1. tetragonal NbPd6In in P4/mmm, (001) surface: BEEF-vdW, on RPBE's structures adsorption energy of O by BEEF-vdW 0.73 eV
2. tetragonal Y2InGe2 in P4/mbm, (100) surface: DFT-r2SCAN surface energy 0.83 J/m2
3. Bi3AsSe3 in R3m: DFT-r2SCAN formation energy -0.29 eV/atom
4. monoclinic TiTa8W2 in C2/m: DFT-PBEsol magnetic moment 0.00 μB/atom
5. orthorhombic Ti4CN2 in Cmcm: r²SCAN+rVV10 density 5.22 g/cm³, energy above competing phases 89 meV/atom, cohesive energy 6.76 eV/atom, states at Fermi level 0.27 per eV per atom
6. tetragonal Ag2ZnSiO4 in I-4: DFT-HSE06 calculated band gap 2.08 eV
7. orthorhombic NiGeAs in Pmn21: DFT-r2SCAN density 7.30 g/cm³, energy above competing phases 37 meV/atom, cohesive energy 3.99 eV/atom, states at Fermi level 0.18 per eV per atom
8. rhombohedral Bi2SnTe4 in R-3m, (0001) surface: r²SCAN+rVV10 ionization potential 5.26 eV
9. orthorhombic ZnGaAsS in Pca21, (010) surface, against: water: band alignment (HSE06, as a correction to r²SCAN+rVV10) margin for making hydrogen at pH 7 by HSE06 0.89 eV, margin for making oxygen at pH 7 by HSE06 0.37 eV, limiting margin for splitting neutral water by HSE06 at the most stable face 0.37 eV
10. defect chalcopyrite HgGa2Te4: r²SCAN+rVV10 shear modulus 19 GPa, Young's modulus 47 GPa
11. triclinic CaZnSi3O8 in P-1: DFT-HSE06 volume 13.2 Å³/atom [lab value: volume 12.99 Å³/atom (293 K, diffraction)]
12. monoclinic Mg2ZnTe3 in Cc: TASK calculated band gap 3.73 eV
13. B2 AuCd in Pm-3m: DFT-PBEsol formation energy -0.18 eV/atom [lab value: formation enthalpy -37.8 kJ/mol]
14. TmCoO3 in Pnma: DFT-HSE06 (remark: 4f levels left out) calculated band gap 3.25 eV
15. orthorhombic HfTi2N4 in Cmcm: DFT-PBEsol bulk modulus 270 GPa
16. orthorhombic Lu3Co2Si3 in Cmcm: DFT-r2SCAN shear modulus 84 GPa, Young's modulus 203 GPa
17. CrOCl in Pmmn: r²SCAN+U+rVV10 (remark: the magnetic order is undecided) magnetic moment 1.00 μB/atom
18. Ruddlesden–Popper Sr4Ti3O10, interstitial Al atom: DFT-r2SCAN volume that one added Al atom takes up 17.9 Å³, change of the cell's net moment with one Al atom added 2.19 μB
19. monoclinic NbTe2 in P21/m, NM calculation: r²SCAN+rVV10 formation energy -0.48 eV/atom
20. tetragonal AgAl3As2Se2 in P-4m2: HSE06+D3 calculated band gap 2.17 eV
21. TiMo4 in I4/m: DFT-r2SCAN formation energy -0.12 eV/atom
22. orthorhombic YFe2B6 in Immm, NM calculation: DFT-r2SCAN formation energy -0.44 eV/atom
23. monoclinic ordered Ag2CdGe0.125Si0.875S4 in Cm: r²SCANh formation energy -0.59 eV/atom
24. rhombohedral Cu3InO6 in R-3m: DFT-r2SCAN formation energy -0.70 eV/atom
25. orthorhombic V5GeSi2 in Fmmm, (011) surface: DFT-r2SCAN work function 3.70 eV
26. SrIn2Sn2 in P-3m1: DFT-r2SCAN magnetic moment 0.00 μB/atom
27. monoclinic SbB3O6 in C2, (20-1) surface: DFT-r2SCAN surface energy 0.57 J/m2
28. 15R-ZnS in R3m, C substituting for S: the study of a defect (r²SCAN, against HSE06's band edges) defect's formation energy in mid-gap, under the growth that favours it 3.73 eV
29. monoclinic Cu16Zn7GeSi8S32 in Cm: r²SCANh formation energy -0.69 eV/atom
30. hexagonal Bi2Ta3S6 in P63/mcm: DFT-r2SCAN formation energy -1.02 eV/atom
31. monoclinic ordered Sr0.2Ca0.8O in C2/m: DFT-r2SCAN volume 14.5 Å³/atom
32. MgTi3N in Pm-3m, no spin: DFT-r2SCAN formation energy -0.78 eV/atom